compound, space group, system, functional, volume [Å³/atom], experiment
AcGe2, I41/amd, -, r2SCAN, 26.2, -
CdPdZr₄, #123, -, r2SCAN, 21.3, -
LaNi3, R-3m, -, r2SCAN, 15.0, volume 15.56 Å³/atom (diffraction)
Pd3P2S8, P-3m1, -, HSE06+D3, 21.8, volume 22.54 Å³/atom (diffraction)
V₂Hf₃Ge₃, #193, -, r2SCAN+rVV10, 16.7, -
elpasolite GaKCs₂F₆, -, -, r2SCAN+rVV10, 17.6, -
Ni₂LaP₂, #139, no spin, r2SCAN, 16.0, Ni2LaP2 (I4/mmm): volume 15.47 Å³/atom (diffraction)
TiCu₂₈La₃O₄₈, #1, -, r2SCAN+U, 9.7, -
TbCu4Au, F-43m, -, r2SCAN, 14.7, -
chalcopyrite lithium aluminum ditelluride, -, -, r2SCAN, 30.2, -
Sn₂₃Fe₆, #225, -, r2SCAN, 23.0, -
Bi₇La₈Ca₈Ba₈AsO₄₈, #12, -, r2SCANh, 15.1, -
BiKGeTe₃, #156, -, r2SCAN, 33.7, -
Pd3S2, R32, -, r2SCAN, 17.2, -
NaYSe2, R-3m, -, r2SCAN+rVV10, 25.1, -
ordered Mg₀.₂₅Cd₀.₅Zn₀.₂₅Te, #82, -, r2SCAN+rVV10, 32.8, -
Bi₂AgPm, #129, -, r2SCAN+rVV10, 26.7, -
AgLiO, #139, -, r2SCAN, 13.2, -
RbYMnTe3, Cmcm, -, r2SCAN+rVV10, 34.3, -
FeThAsN, #129, -, r2SCAN, 18.1, -
CuPbO₂Cl, #63, -, r2SCAN+rVV10, 17.4, -
CuC4H4O4·H2O, Pmn21, -, r2SCAN+U+rVV10, 8.7, -
AgNiY, #51, -, r2SCAN, 19.9, -
ZnAu₃Pd₄, #139, -, r2SCAN, 15.7, -
Sn₃Cu₂Ca₂, #63, -, r2SCAN+rVV10, 22.7, -
LaAgTiO4, P4/nmm, -, r2SCAN+rVV10, 13.2, volume 13.31 Å³/atom (diffraction)
Nb₃₂BeMg₁₅O₉₆, #5, -, r2SCAN, 11.3, -
1T-TiS2, P-3m1, -, optB86b-vdW, 18.8, volume 18.96 Å³/atom (diffraction)
Sc3SiTe2, I4/mmm, -, r2SCAN, 24.1, -
La16Pd15AuSb32, I-42m, -, r2SCAN+rVV10, 25.6, -
Ru₂SrO₆, #162, -, r2SCAN, 13.8, -
Bi₅Ba₅O₁₃, #5, -, r2SCAN+rVV10, 17.8, -